First-principles data

Crystal; Symmetry; System; Theory; Remark; Result; experiment
perovskite potassium nickel trifluoride; -; -; PBE; not the ground state; a-axis length 4.077 angstrom; a = 4.01 Å
Ti2TaBa3O9; P2/m, #10; Bi incorporated on the Ti sublattice (BiTi), 1 in 4; PBEsol; -; "a-axis length 5.825 angstrom; unit-cell parameter b 4.070 angstrom; unit cell dimension c 9.239 angstrom; mean dopant–neighbour distance over the 6 closest atoms 2.267 angstrom; relative change in volume per atom 7.136 %"; -
Heusler AlFe2Mn; Fm-3m, #225; -; PBEsol; not the ground state; a-axis length 5.600 angstrom; a = 5.816 Å (L21, 298 K)
SrBaF2I2; P21/m, #11; O incorporated on the F sublattice (OF) (next to 1 Ba, 2 F and 2 Sr), 1 in 8; PBEsol; -; "a-axis length 7.529 angstrom; unit-cell parameter b 4.622 angstrom; unit cell dimension c 11.79 angstrom; mean dopant–neighbour distance over the 5 closest atoms 2.654 angstrom; relative change in volume per atom -1.032 %"; -
GeBi2Sb2Te7; P3m1, #156; Sn incorporated on the Bi sublattice (SnBi) (site 1 of 2), 1 in 6; rev-vdW-DF2; -; "a-axis length 4.330 angstrom; unit cell dimension c 23.70 angstrom; mean dopant–neighbour distance over the 6 closest atoms 3.142 angstrom; relative change in volume per atom -0.753 %"; -
PbGeO4; Cmmm, #65; Bi incorporated on the Pb sublattice (BiPb), 1 in 4; PBE; -; "a-axis length 6.729 angstrom; unit-cell parameter b 6.856 angstrom; unit cell dimension c 3.201 angstrom; mean dopant–neighbour distance over the 6 closest atoms 2.192 angstrom; relative change in volume per atom 1.150 %"; -
NaAlGe; P4/nmm; Cu substituting for Ge, 1 in 8; PBE; -; "a-axis length 4.173 angstrom; unit cell dimension c 7.460 angstrom; mean dopant–neighbour distance over the 4 closest atoms 2.467 angstrom; relative change in volume per atom -0.651 %"; -
NbTaK2O6; P4/mmm, #123; -; PBEsol; -; "a-axis length 5.640 angstrom; unit cell dimension c 3.988 angstrom; crystal density 5.864 g/cc; average nearest-neighbour interatomic distance 2.159 angstrom; average bond length from K to its 12 closest atoms 2.820 angstrom"; -
Ni2PdSb4; C2/m; -; PBEsol; -; "a-axis length 12.53 angstrom; unit-cell parameter b 4.072 angstrom; unit cell dimension c 5.502 angstrom; crystal density 8.731 g/cc; average nearest-neighbour interatomic distance 2.625 angstrom; angle β between the conventional lattice vectors a and c 105.5 °"; -
Sn3GeO8; Immm; H substituting for O (site 1 of 3), 1 in 16; r2SCAN; -; "a-axis length 6.341 angstrom; unit-cell parameter b 6.632 angstrom; unit cell dimension c 6.687 angstrom; mean dopant–neighbour distance over the 3 closest atoms 2.161 angstrom; relative change in volume per atom 2.425 %"; -
Cr2CO; P-6m2, #187; -; PBE; doubtful; "a-axis length 2.717 angstrom; unit cell dimension c 5.318 angstrom; crystal density 6.447 g/cc; average nearest-neighbour interatomic distance 2.031 angstrom; smallest interatomic separation 2.004 angstrom"; -
PbGeSi14; P-42m, #111; In incorporated on the Si sublattice (InSi) (site 5 of 5), 1 in 28; PBE; -; "a-axis length 5.571 angstrom; unit cell dimension c 11.38 angstrom; mean dopant–neighbour distance over the 4 closest atoms 2.590 angstrom; relative change in volume per atom 1.793 %"; -
YGa4InN6; P3m1, #156; -; PBEsol; -; "a-axis length 3.325 angstrom; unit cell dimension c 16.35 angstrom"; -
ZnMgO2; P4/mmm, #123; Sb incorporated on the Mg sublattice (SbMg), 1 in 8; PBEsol; -; "a-axis length 3.060 angstrom; unit cell dimension c 4.329 angstrom; mean dopant–neighbour distance over the 6 closest atoms 2.278 angstrom; relative change in volume per atom 6.007 %"; -
FeSiAs; F-43m, #216; -; PBEsol; -; a-axis length 5.507 angstrom; -
CsCl-type ruthenium monosilicide; Pm-3m, #221; Sn incorporated on the Si sublattice (SnSi), 1 in 16; PBE; -; "a-axis length 2.958 angstrom; mean dopant–neighbour distance over the 8 closest atoms 2.641 angstrom; relative change in volume per atom 2.282 %"; -